Q: What does LDA give for IrPtO4 (P-3m1, No. 164) (+1.6% biaxial strain in the (0001) plane)?
A: The D(E) averaged from about 0.2 eV below to about 0.2 eV above EF is 0.463 states/eV per atom.

Task: estimate the LDA result for L10 FePd (P4/mmm) (at 1.5 GPa).
Answer: D(E) averaged from about 0.2 eV below to about 0.2 eV above EF 0.627 states/eV per atom, average electron speed at the Fermi level 4.661 10⁵ m/s, degree of spin polarisation around EF -52.68 % and maximum spin magnetic moment on a single atom 2.745 μB
In experiments on FePd (P4/mmm) at ambient pressure, the ordered moment is 3.01 μB (for Fe, extrapolated from room temperature to 0 K, by neutron diffraction).

Task: estimate the PET-OMAD-S (machine-learned potential) result for TaNbP2 (P-6, No. 174).
Answer: isotropic shear modulus μ (Hill approximation) 43.90 GPa, modulus of elasticity (Hill average) 119.5 GPa, elastic modulus C11 170.7 GPa, elastic modulus C12 133.4 GPa, elastic modulus C13 107.2 GPa and elastic modulus C33 267.6 GPa

Q: What does r2SCAN give for Al (aluminium) (R-3m, No. 166)?
A: The volume is 23.3 Å³/atom.
Experimentally, Al (Fm-3m) has a volume of 16.60 Å³/atom (diffraction).

Q: What does PBEsol give for GeSiO4 (P2, No. 3)?
A: The volume is 13.2 Å³/atom.

Q: What does PBEsol give for ZrS2 (zirconium disulphide) (Pca2_1, No. 29) (-1.5% uniaxial strain along [100])?
A: The average electron effective mass is 0.83 m₀.

Q: What does PBE0 give for InGaN2 (P3m1, No. 156)?
A: The calculated lowest direct bandgap is 2.109 eV.
As measured, In0.5Ga0.5N (alloy, wurtzite, P63mc) has a band gap of 1.75 eV (film, 295 K, optical absorption).

Task: estimate the PBE+U result for Zn2CrFeO5 (P6_3/mmc, No. 194).
Answer: ΔHf -1.86 eV/atom

Task: estimate the PBE result for In3Al3P4As2 (Cm, No. 8).
Answer: mean distance d_avg of the 4 nearest atoms from the Al site 2.460 angstrom

Q: What does LAK give for CuAl3 (P4/mmm, No. 123)?
A: The volume is 14.8 Å³/atom.

Q: What does PBE give for LiBaLaTeO6 (F-43m, No. 216) (at 16 GPa)?
A: The average electron effective mass is 0.97 m₀.

Task: estimate the Stillinger-Weber (force field) result for Zn7SSe6 (Imm2, No. 44) (+1.2% uniaxial strain along [100]).
Answer: strain energy 0.750 meV atom⁻¹ and uniaxial stress σ (positive in tension) 0.916 GPa

Task: estimate the PBE result for a nanosheet of BiSbI6 (+2% uniaxial strain along a shortest lattice vector, other dimensions held).
Answer: electron affinity χ 4.09 eV

Q: What does WC give for bct Sn (I4/mmm) (started as Immm)?
A: The calculated band gap Eg is 0.00 eV.
Experimentally, Sn (α, Fd-3m) has a band gap of 0.0 eV (0 K).

Task: estimate the PBEsol result for HfRuPdSi2 (I-4m2).
Answer: ΔHf -0.75 eV/atom

Task: estimate the PBE+D3 result for Au4In3Sn (Pmm2, No. 25).
Answer: calculated band gap Eg 0.00 eV

Q: What does PBEsol give for wurtzite indium monophosphide?
A: The isotropic shear modulus μ (Hill approximation) is 31.97 GPa, the modulus of elasticity (Hill average) is 82.67 GPa, the elastic modulus C11 is 112.9 GPa, the elastic modulus C12 is 48.99 GPa and the elastic modulus C13 is 36.43 GPa.
Measurements on InP (F-43m) find a shear modulus of 34.3 GPa (isotropic average of measured elastic constants) and a Young's modulus of 89 GPa.

Task: estimate the PBEsol result for ScTaNb2Mn2 (Imm2) (at 5 GPa).
Answer: distance from tantalum to the furthest atom in its first coordination sphere 3.135 angstrom and volume change -2.553 %

Task: estimate the AM05 result for GeSiN2O (Cm, No. 8) (-3.6% biaxial strain in the (001) plane).
Answer: strain energy 30.66 meV atom⁻¹ and average in-plane stress (σxx + σyy)/2 (tensile > 0) -10.71 GPa

Q: What does PBE give for Ca2LaFeO6 (R-3, No. 148) (-3.6% biaxial strain in the (0001) plane)?
A: The maximum spin magnetic moment on a single atom is 2.311 μB, the strain energy is 31.50 meV atom⁻¹ and the average in-plane stress (σxx + σyy)/2 (tensile > 0) is -10.67 GPa.

Task: estimate the PET-MAD-S 1.6 (machine-learned potential) result for AlBN2 (P3m1, No. 156) (+2% biaxial strain in the (0001) plane).
Answer: strain energy 11.34 meV atom⁻¹ and average in-plane stress (σxx + σyy)/2 (tensile > 0) 10.60 GPa

Task: estimate the r2SCAN result for Sr2HfPbO6 (Fm-3m).
Answer: volume 14.5 Å³/atom

Task: estimate the PBE result for L12 PtNi3 (Pm-3m, No. 221) (at 4 GPa).
Answer: D(E) averaged from about 0.2 eV below to about 0.2 eV above EF 1.558 states/eV per atom, degree of spin polarisation around EF -68.41 % and maximum spin magnetic moment on a single atom 0.716 μB

Task: estimate the rSCAN result for Pb5Zr3Hf2O15 (R3m, No. 160) (remark: doubtful: it includes the strain energy of another functional's geometry).
Answer: ΔHf -2.83 eV/atom